* trigonal ZrTiSn2C4 (P3m1, trigonal): PET-OMat-S (machine-learned potential) elastic constant C44 27.70 GPa, Poisson's ratio (Hill average) 0.335, longitudinal speed of sound in a polycrystal 5.924 km/s, transverse speed of sound in a polycrystal 2.952 km/s, elastic Debye temperature 393.2 K
* ScInO3 (Pnma): r2SCAN+D3(BJ) volume 11.8 Å³ per atom
* Te (P3121), -1% uniaxial strain along [0001]: PBEsol+D3(BJ) (remark: doubtful: it relaxed to a cell whose proportions differ from the given one's by over 8%; without LO-TO splitting) top optical phonon 124 cm⁻¹ [lab value: unstrained Te (P3221): highest zone-centre phonon = 142 cm⁻¹ (Raman)]
* rhombohedral RbInS2 (R-3m, rhombohedral): DFT-PBEsol volume 24.8 Å³ per atom [lab value: RbInS2 (C2/c): volume = 29.33 Å³/atom (diffraction)]
* KScTi2O6 (Imm2): DD-r2SCANH calculated band gap 4.18 eV
* Cs2TaOBr4Cl (I4mm): DFT-r2SCAN (remark: doubtful) hole mass (harmonic mean over directions) 1.144 m_e
* rhombohedral KAlSbH (R3m, rhombohedral): WC elastic constant C13 9.13 GPa, elastic constant C33 42.74 GPa, elastic constant C44 10.40 GPa, Poisson's ratio (Hill average) 0.255, longitudinal speed of sound in a polycrystal 3.999 km/s, transverse speed of sound in a polycrystal 2.293 km/s
* Pb2Sb2O4BrCl (Amm2), -0.8% uniaxial strain along [001]: DFT-r2SCAN lattice constant a 5.488 Å, lattice constant b 5.677 Å, lattice constant c 12.52 Å, density 7.130 g/cm³, mean distance to the nearest neighbour 2.406 Å, shortest distance from Cl to its first shell of neighbours 3.160 Å
* monoclinic Cs2CaZn2Se3S (Cm, monoclinic): DFT-r2SCAN mean electron mass 0.29 electron masses
* trigonal MgCdMo2N4 (P-3m1, trigonal): PET-OMat-S (machine-learned potential) lowest optical phonon at the zone centre (negative if imaginary) 56.24 cm⁻¹
* rhombohedral Nb2Ti3Ir (R-3m, rhombohedral): DFT-r2SCAN lowest optical phonon at the zone centre (negative if imaginary) 83.43 cm⁻¹
* Cu3Ge (Pm-3m): DFT-PBEsol resistivity at 300 K 5.8 μΩ cm
* tetragonal MnAlSi (I4/mmm, tetragonal): DFT-r2SCAN lowest optical phonon at the zone centre (negative if imaginary) 135.2 cm⁻¹
* trigonal CaLaPd2As2 (P-3m1, trigonal), +3.6% uniaxial strain along [11-20]: DFT-r2SCAN mean transverse strain -1.218 %
* Nb2WC2 (R3m): PET-OMat-S (machine-learned potential) lowest optical phonon at the zone centre (negative if imaginary) 92.97 cm⁻¹
* monoclinic InGaY4As6 (Cm, monoclinic): AM05 (remark: doubtful: it includes the strain energy of another functional's geometry) energy of formation -0.77 eV per atom
* Zn2SiO4-III (Pnma), +1.5% shear strain between [001] and [010]: DFT-r2SCAN lowest optical phonon at the zone centre (negative if imaginary) 67.94 cm⁻¹
* tetragonal Li6S2Se (I4/mmm, tetragonal), -1.5% biaxial strain in the (001) plane: DFT-PBEsol energy relative to the unstrained cell 2.037 meV/atom, mean in-plane stress, positive in tension -1.398 GPa
* cubic LaH2: r2SCAN+SOC energy of formation -0.74 eV per atom [lab value: formation enthalpy = -48.3 kcal/mol (298 K)]
* rhombohedral Ba2GaAl (R3m, rhombohedral), +4.5% biaxial strain in the (0001) plane: DFT-r2SCAN density of states within about 0.2 eV of the Fermi level 0.545 states/eV per atom, energy relative to the unstrained cell 31.77 meV/atom, mean in-plane stress, positive in tension 2.500 GPa
* hexagonal VCrIr3Mn3 (P-6m2, hexagonal): DFT-r2SCAN volume 12.4 Å³ per atom
* orthorhombic BAlNP (Pmc2_1, orthorhombic): DFT-PBEsol calculated band gap 0.00 eV
* trigonal Al6P2AsSb3 (P3m1, trigonal), +3% biaxial strain in the (11-20) plane: DFT-PBEsol (remark: doubtful: the gap is so narrow that the bands may be crossed or inverted) calculated band gap 0.03 eV
* rhombohedral Pb2GeSi2 (R-3m, rhombohedral): DFT-HSE06 density of states within about 0.2 eV of the Fermi level 0.243 states/eV per atom
* tetragonal Sr2Br3Cl (P-4m2, tetragonal): PET-OMAD-S (machine-learned potential) transverse speed of sound in a polycrystal 1.579 km/s, elastic Debye temperature 168.0 K
* monoclinic CdSbCl (P2_1/m, monoclinic): r2SCAN50 calculated smallest direct gap 3.454 eV
* BeCdSn2SbAs3 (Cm), -3.6% biaxial strain in the (001) plane, other dimensions held: DFT-r2SCAN mean distance to the nearest neighbour 2.367 Å, shortest distance from Sb to its first shell of neighbours 2.384 Å, longest distance from Sb to its first shell of neighbours 2.384 Å
* monoclinic Ga2Al5InN8 (Pm, monoclinic): BEEF-vdW mean electron mass 0.25 electron masses
* Ca5Se4Te (I4/m), -2% biaxial strain in the (001) plane: r2SCAN+D3(BJ)-ATM (remark: without LO-TO splitting) top optical phonon 237 cm⁻¹
* MgScIrRh (F-43m): DFT-r2SCAN resistivity at 300 K 3.8 μΩ cm
* orthorhombic K2PtS2 (Cmc2_1, orthorhombic): revPBE0 calculated band gap 3.17 eV
* CaNiZnAl2 (I4mm): HISS lowest optical phonon at the zone centre (negative if imaginary) 122.2 cm⁻¹